DFT results

α-quartz germanium oxide | WC | volume: 13.3 Å³/atom; vs observed: volume = 13.53 Å³/atom (diffraction)